DFT results

Formula  Space group  System  measured  Theory  Remark  Calculated band gap [eV]
CsAg₂TlCl₄  #10  -  -  LDA  doubtful: it relaxed to a cell whose proportions differ from the given one's by over 8%  1.90
LaZr2CoIr  Cmcm  -  -  r2SCAN  -  0.00
zinc-blende gallium arsenide  -  +4.5% uniaxial strain along [001]  unstrained GaAs (zincblende, F-43m): band gap = 1.43 eV  HSE06  -  1.07
GaAlInB₂N₅  #8  -  -  HSE06  -  3.19
Cs₂AuCl  #63  -1.2% biaxial strain in the (001) plane  -  HSE06  -  1.14
magnesium germanide  #129  -  Mg2Ge (CaF2 type, Fm-3m): band gap = 0.57 eV (indirect, optical)  AM05  -  0.00
AuPdSn  Pmn21  on the lattice of AuInSn  -  HSE06  -  0.00
Hf₂Bi  #139  -  -  HSE06  -  0.00
V4Cr  R-3m  at 12 GPa  -  HSE06  -  0.00
Sc6PdAuIn4  I4/mmm  -  -  HSE06  -  0.00
germanium phosphide  #164  on the lattice of SiP  unstrained GeP (C2/m): band gap = 0.9 eV  HSE06  -  0.30
Mg5S4Te  I-4m2  +2% biaxial strain in the (001) plane, other dimensions held  -  HISS  -  2.89
Rb₂AgAuTe₂  #187  -  -  HSE06  -  0.19
AlZr6Sn  P-6m2  on the lattice of MgZr6Sn  -  MS-B86bl  -  0.00
TiNiPt₅  #123  -  -  WC  -  0.00
Pt₄CuAl₃  #123  -  -  HSE12s  -  0.00